ordered Cd0.5Hg0.5S (P-4m2) was studied in r2SCAN meta-GGA, where its formation energy per atom equals -0.49 eV atom⁻¹.
Within PET-OMat-S (machine-learned potential), Pb2Se2VO8Cl (P21) (2 GPa) is found to have a volume of 15.8 Å3/atom. In the lab, Pb2Se2VO8Cl (P21) at ambient pressure shows a volume of 15.75 Å³/atom (293 K, diffraction).
Within DFT (PBEsol), Co2PBr (P-6m2) ((0001) in-plane biaxial strain of -1.5%) (remark: doubtful) is found to have a near-Fermi-level density of states (DOS, window half-width ≈ 0.2 eV) of 0.458 states/eV per atom.
Y5AlN6 (P31m) was studied in DFT (PBEsol), where its conduction-band effective mass equals 0.71 mₑ.
Within optB88-vdW, Pb3S2Se (Immm) (uniaxial strain ε = -0.75% along [100]) is found to have a strain energy per atom of 0.296 meV atom⁻¹ and a uniaxial stress (+ tensile, − compressive) of -0.448 GPa.
HfTiNb2C2N2 (P3m1) (+2% strain along [11-20], no Poisson relaxation) was studied in r2SCAN meta-GGA, where its near-Fermi-level density of states (DOS, window half-width ≈ 0.2 eV) equals 0.198 states/eV per atom, its strain energy per atom equals 6.984 meV atom⁻¹ and its uniaxial stress (+ tensile, − compressive) equals 10.36 GPa.
Within DFT-LDA, ordered ZnSe0.5Te0.5 (P3m1) is found to have a computed minimum direct band gap of 0.483 eV. As measured, ZnSe0.5Te0.5 (alloy, F-43m) has a band gap of 2.3 eV.
Within LDA+SOC, Be3In (P-6m2) is found to have a near-Fermi-level density of states (DOS, window half-width ≈ 0.2 eV) of 0.302 states/eV per atom.
Within SevenNet-l3i5 (machine-learned potential), Ta2O5 (I4/mmm) (remark: doubtful) is found to have a relative total energy (Pmm2 phase taken as zero) of 80.68 meV atom⁻¹.
Within DFT (PBE), SrC2N2S2 (C2/c) is found to have a computed band gap of 3.69 eV.
Within GFN1-xTB (tight binding), α-PbO2-type TiO2 is found to have a lowest zone-center optical phonon frequency (negative if imaginary) of 138.6 cm⁻¹.
Sr2Zr2O3Se3 (Pmmm) was studied in DFT (PBE), where its hole effective mass (harmonic mean over directions) equals 0.515 mₑ.
PbCuPF (P4/mmm) was studied in PET-MAD-S 1.6 (machine-learned potential), where its bulk elastic modulus equals 64 GPa.
Within DFT (PBEsol), PtCdSi (F-43m) (remark: without LO-TO splitting) is found to have an ω_max(Γ) of 191 cm⁻¹.
ordered WGe0.2Si1.8 (Imm2) was studied in DFT (PBEsol), where its volume equals 13.6 Å3/atom.
Within HSE06 hybrid DFT, Pb4Sn2Sb2O13 (Imm2) is found to have a computed band gap of 2.36 eV.
Within r2SCAN meta-GGA, Cu2HfVO4 (P4/mmm) (at 16 GPa) is found to have a near-Fermi-level density of states (DOS, window half-width ≈ 0.2 eV) of 0.250 states/eV per atom, a degree of spin polarisation around E_F of 14.10 % and a largest single-site spin moment (m_max) of 2.343 μB.
ordered Hf0.5Zr0.5O2 (P21) ((010) in-plane biaxial strain of +1.2%) was studied in DFT (PBEsol), where its volume equals 11.6 Å3/atom.
Within PET-OMat-S (machine-learned potential), Cs3SbAsBr9 (P3m1) is found to have an elastic stiffness c44 of 4.69 GPa, a Poisson's ratio (Voigt–Reuss–Hill average) of 0.280, an isotropic aggregate V_P of 1.952 km/s, a transverse sound velocity v_t of the polycrystalline aggregate of 1.078 km/s and a θ_D^el of 105.0 K.
Within revPBE, ordered Sc0.75In0.25N (C2/m) (biaxially strained by -1.5% in the (001) plane, cell otherwise fixed) is found to have a hole effective mass (harmonic mean over directions) of 0.609 mₑ.
ordered Ga0.75Al0.25P (Amm2) (3 GPa) was studied in GFN1-xTB (tight binding), where its volume equals 21.3 Å3/atom.
Within PBE+D3, Na6CdBr8 (Fm-3m) is found to have a computed band gap of 3.45 eV.
KNbO3 (Amm2) (+1.5% shear strain between [100] and [010]) was studied in DFT (PBEsol), where its smallest first-neighbour distance of potassium equals 2.738 Å.
Within r2SCAN meta-GGA, Cu3TaAs2I2 (Cmm2) is found to have a formation energy per atom of -0.16 eV atom⁻¹.